Relaxed structures from a DFT study of interstitial Zn in ZrO2 (P21/c)

They can include metastable forms and reference structures, such as a clean host or a free molecule. Learned potentials proposed many of the starting structures, and made any amorphous part.

A periodic cell (O48ZnZr24, charge +1, atomic moments summing to 0.8 μB), relaxed in r2SCAN with forces of up to 0.21 eV/Å left:
73
Lattice="6.0144 -5.2253 -5.2696 6.0144 5.2253 -5.2696 3.4302 0 10.5104" pbc="T T T"
O 8.45 0.832 -7.088
Zr 10.218 -0.213 -6.852
O 9.109 -1.792 -6.16
O 11.484 -1.247 -5.256
O 10.796 1.212 -5.334
O 6.273 -1.271 -5.174
O 6.215 3.965 -5.197
O 8.211 -3.523 -4.51
O 8.023 1.79 -4.461
Zr 10.036 -2.41 -4.339
Zr 9.764 2.841 -4.158
Zr 6.848 0.286 -3.812
Zr 12.053 0.224 -3.743
O 8.668 -0.875 -3.57
Zn 7.723 -2.449 -2.959
O 5.315 1.367 -2.807
O 5.179 -3.912 -2.732
O 10.455 1.35 -2.748
O 10.978 -1.338 -2.603
O 5.798 3.883 -2.589
O 5.761 -1.288 -2.545
O 7.662 0.841 -1.883
O 2.474 0.869 -1.857
O 7.609 -4.395 -1.814
O 12.796 0.87 -1.839
Zr 4.189 -0.215 -1.574
Zr 9.417 -0.189 -1.569
Zr 14.539 -0.208 -1.582
Zr 6.525 2.391 -1.2
Zr 6.276 -2.851 -1.004
O 8.182 -1.795 -0.972
O 3.052 -1.77 -0.859
O 8.244 3.446 -0.893
O 4.945 1.266 -0.198
O 10.035 1.267 -0.15
O 10.5 -1.265 0.036
O 5.326 -1.267 0.11
O 7.18 -3.462 0.805
O 7.201 1.765 0.77
O 12.352 1.757 0.783
Zr 8.951 -2.412 1.028
Zr 8.944 2.837 1.06
Zr 0.825 0.191 1.528
Zr 6.059 0.204 1.488
Zr 11.171 0.222 1.476
O 7.785 -0.867 1.726
O 12.898 -0.868 1.737
O 2.589 -0.854 1.777
O 7.778 4.376 1.761
O 4.468 1.362 2.449
O 9.596 -3.87 2.46
O 9.59 1.35 2.462
O 10.094 -1.356 2.68
O 4.935 -1.339 2.711
O 10.096 3.888 2.693
O 6.782 0.851 3.4
Zr 3.362 -0.21 3.694
Zr 8.523 -0.224 3.673
Zr 5.601 -2.813 4.133
Zr 10.763 -2.821 4.08
Zr 5.61 2.39 4.101
Zr 10.745 2.405 4.09
O 7.36 -1.753 4.395
O 7.333 3.48 4.37
O 9.221 -3.943 5.128
O 4.011 1.275 5.091
O 9.157 1.266 5.08
O 4.514 -1.262 5.336
O 6.332 1.75 6.019
Zr 8.074 -2.398 6.326
Zr 8.06 2.842 6.297
Zr 5.16 0.218 6.732
O 6.897 -0.856 7.014
